* SrIrCuZn [R3m], (11-20) surface, 10.7 Å film: optB88-vdW density of states within about 0.2 eV of the Fermi level 0.446 states/eV per atom
* In4Ga4SeTe7 [Pm], Ge substituting for Ga (site 2 of 4), 1 in 8: rVV10 (remark: doubtful: the moment doesn't fit the electron count, so bands are partly filled on this k-mesh) calculated gap between filled and empty levels 0.000 eV
* CaYIr4 [F-43m], neutral Ir-on-Y antisite, 24-atom cell, from the pure elements: r²SCAN formation energy 4.62 eV
* ZrFe4Si2 [P42/mnm], (001) surface, 9.2 Å film: PBEsol calculated band gap 0.00 eV
* AlGa7As2Sb6 [No. 8]: HSE06 calculated widest gap near the Fermi level 0.877 eV, calculated gap between filled and empty levels 0.877 eV
* YNiAl5 [P4/mmm], Hf substituting for Y, 25% Hf: LDA density of states within about 0.4 eV of the Fermi level 0.321 states/eV per atom
* MnCuYTe3 [No. 63], 2D sheet, number of layers: 1: PBEsol+DMFT largest lasting moment of a d shell in the paramagnet 4.195 μB, largest instantaneous moment of a d shell 4.253 μB
* Pd5V(100) surface [No. 65], 5.8-Å-thick slab: LDA (remark: doubtful: it includes the strain energy of another functional's geometry) surface energy 2.40 J/m²
* SnSrS3 [No. 63]: r²SCAN lattice constant a 3.822 Å, lattice constant b 12.69 Å, lattice constant c 9.531 Å
* Ni4Ru [No. 71]: BEEF-vdW (remark: doubtful: it includes the strain energy of another functional's geometry) formation energy 0.11 eV per atom
* YCa3(100) surface [No. 129], 9.4-Å-thick slab: PBEsol work function 2.81 eV
* Sc2ZrN2 [R-3m], (11-20) surface, 11.2 Å film: PBEsol calculated band gap 0.00 eV
* GaPtGe(110) surface [No. 216], 6.3-Å-thick slab: PBEsol work function 4.70 eV
* HfSeTe [No. 12], 2D sheet, N = 2 layers: MS0 electron affinity 4.90 eV
* IrBiSe [P213], Pb substituting for Bi, 1 in 8: HSE06 (remark: doubtful: it includes the strain energy of another functional's geometry) substitution energy 0.99 eV
* Al3PtTi2 [No. 194]: EAM (force field) (remark: doubtful: it relaxed to a cell whose proportions differ from the given one's by over 8%) volume 16.6 Å³ per atom
* CdI2-type CaI2, 2D sheet, number of layers: 1: r2SCAN+D3(BJ)-ATM electron affinity 2.68 eV
* SnSrS2F(100) surface [No. 129], 5.8-Å-thick slab: HSE06 density of states within about 0.2 eV of the Fermi level 0.206 states/eV per atom
* Y4CuIn [P21/m], Sr substituting for Y (12-fold site), 1 in 16: r²SCAN lattice constant a 5.338 Å, lattice constant b 7.201 Å, lattice constant c 8.719 Å, mean distance from the doped site to its 12 nearest neighbours 3.520 Å, change in volume per atom 1.793 %
* MnTi2SeS5 [No. 8]: rVV10 formation energy -1.14 eV per atom
* AlB2-type ZrB2 [No. 191], iridium on the zirconium site (IrZr), sublattice concentration 1/8: LDA substitution energy 5.05 eV
* TiIr2In [I4/mmm]: r²SCAN density of states within about 0.4 eV of the Fermi level 0.285 states/eV per atom
* Cu2Zr2GeSiP2 [No. 115], neutral phosphorus-on-copper antisite (PCu) (site 2 of 2), 32-atom cell, chemical potentials of the pure elements: MS-PBEl (remark: doubtful: it includes the strain energy of another functional's geometry) formation energy 3.00 eV
* Ti2V2ZnAlC2 [Imm2]: PBEsol volume 12.5 Å³ per atom
* anticotunnite Li2O, iron on the lithium site (FeLi) (3-fold site), sublattice concentration 1/16: optB88-vdW calculated widest gap near the Fermi level 1.282 eV, calculated gap between filled and empty levels 0.495 eV [observed: undoped Li2O (Fm-3m): optical gap = 6.6 eV (optical absorption)]
* NaHS(11-20) surface [No. 160], 19.9-Å-thick slab: HSE06 calculated band gap 4.23 eV
* Hf4Co7Ge6 [Im-3m], V substituting for Co (6-fold site), 1 in 14: PBEsol substitution energy 0.40 eV
* SnWV [No. 139], titanium on the vanadium site (Ti_V), sublattice concentration 1/10: r²SCAN substitution energy -0.22 eV
* Sr4Al2InPbBi8 [Pmm2]: MACE-MPA-0 (machine-learned potential) formation energy -0.37 eV per atom
* Cu4YLaSi4 [No. 65]: PBEsol bulk modulus 124 GPa
* FeRhPd [P4/nmm], (110) surface, 3.8 Å film: PBEsol+DMFT largest lasting moment of a d shell in the paramagnet 2.919 μB, largest instantaneous moment of a d shell 3.051 μB
* RhAl5 [I4/mcm], Ag substituting for Rh, 12.5% Ag: MS-B86bl density of states within about 0.4 eV of the Fermi level 0.307 states/eV per atom